Simulation summary

r2SCAN meta-GGA gives Li3VO4 (Pnma) an ε(0) of 6.6. In the lab, Li3VO4 (Pmn21) shows a static permittivity of 6.65 (powder, microwave dielectric measurement). HSE06 + SOC predicts that holes in Cu2MgSe2 (R-3m) has a peak τ-scaled power factor σS²/τ at 300 K of 18 ×10¹⁰ W/(m K² s), a peak τ-scaled power factor σS²/τ at 600 K of 50 ×10¹⁰ W/(m K² s) and a peak τ-scaled power factor σS²/τ at 900 K of 83 ×10¹⁰ W/(m K² s). HSE06 + SOC predicts that valence-band holes in CaLaGaO4 (Pnma) (remark: The holes are so heavy that they may hop rather than move in bands, which the calculation assumes) has a Seebeck coefficient α for a doping density of 1e+18/cm³ at 900 K of 838 μV K⁻¹, a Seebeck coefficient α for a doping density of 1e+19/cm³ at 900 K of 639 μV K⁻¹, a Seebeck coefficient α for a doping density of 1e+20/cm³ at 900 K of 441 μV K⁻¹ and a Seebeck coefficient α for a doping density of 1e+21/cm³ at 900 K of 243 μV K⁻¹. r2SCAN meta-GGA predicts that Co2MnSe4 (C2/m) has a Se rms displacement from equilibrium along a, ⟨u_a²⟩^(1/2), at 298 K of 0.087 Å, a √⟨u_b²⟩ of Se at 298 K of 0.080 Å and a root mean square atomic displacement (Se, ∥ c, 298 K) of 0.080 Å. r2SCAN meta-GGA predicts that Y2O2Se (P-3m1) (evaluated at temperature T = 300 K) has a cubic-to-harmonic force ratio in percent at classical thermal displacements of 14, a Γ_4ph as a percentage of Γ_total for heat-carrying phonons of 5 and an off-diagonal contribution to lattice thermal conductivity in percent of 1. HSE06 + SOC predicts that electron transport in Ag2HgGeTe2S2 (Fmm2) has a maximum power factor per unit relaxation time (PF/τ) for Seebeck magnitudes ≥ 100 μV/K at 300 K of 1.2 ×10¹⁰ W/(m K² s), a maximum power factor per unit relaxation time (PF/τ) for Seebeck magnitudes ≥ 100 μV/K at 600 K of 6.4 ×10¹⁰ W/(m K² s) and a maximum power factor per unit relaxation time (PF/τ) for Seebeck magnitudes ≥ 100 μV/K at 900 K of 19 ×10¹⁰ W/(m K² s). r²SCAN+rVV10 predicts that HfP2S6 (Fdd2) has a cohesive energy including spin-orbit coupling of 4.31 eV/atom. r2SCAN meta-GGA gives Ca3GaN3 (Cmcm) (evaluated at temperature T = 600 K) a lattice thermal conductivity κ_L in the a direction of 2.7 W/m·K, a κ_ph ∥ b of 2.7 W/m·K and a lattice part of the thermal conductivity along c of 3.1 W/m·K.